Simulation summary

PBEsol gives Fe3Al in Fm-3m an a of 5.686 angstrom. As measured, it has a = 5.78 Å (face-centred cubic).

PBEsol predicts that SnSiGe2O8 in P-1, #2 has a harmonic mean of the directional hole effective masses of 1.330 m₀, a VRH shear modulus G of 131.2 GPa, a VRH Young's modulus of 331.2 GPa, a highest Gamma-point phonon wavenumber of the calculated cell of 818.7 cm-1, an excess enthalpy over a mechanical mixture of C2/m SnSi3O8 and C2/m SnGe3O8 of 9.754 meV per atom and a ν_VRH of 0.263.

LDA predicts that Al substituting for Nb in NbC in F-43m (1 in 16) has a mean density of states in a window of roughly ±0.4 eV centred on E_F of 0.497 states/eV per atom.

RPBE gives the sodium silver oxide NaAgO in F-43m, #216 a volume of 16.4 Å³ per atom. Experimentally, NaAgO (I-4m2) has a volume of 17.37 Å³/atom (diffraction).

RPBE+D3 predicts that an isolated sheet of ordered Cd0.5Zn0.5Cl2 in C2/m, #12 (1 layer) has a conduction band minimum below the vacuum level of 3.49 eV.

PBEsol gives ordered Si0.5Ge0.5(0001) in P6_3/mmc, #194 (6.4 Å film, hydrogen-capped) a theoretical E_gap of 1.40 eV. In the lab, Si0.5Ge0.5 (alloy, amorphous) shows an optical gap of 1.45 eV (film, hydrogenated a-Si,Ge:H, about 50 at.% Ge, glow discharge, Tauc plot).

optB88-vdW gives O substituting for C in TiMo3C2N2 in P-3m1 (25% O) a mean density of states in a window of roughly ±0.4 eV centred on E_F of 0.415 states/eV per atom.

PBE predicts that the point defect Hf_Nb in ordered Ta0.5Nb0.5C in P-6m2, #187 (25% Hf) has a mean density of states in a window of roughly ±0.4 eV centred on E_F of 0.722 states/eV per atom.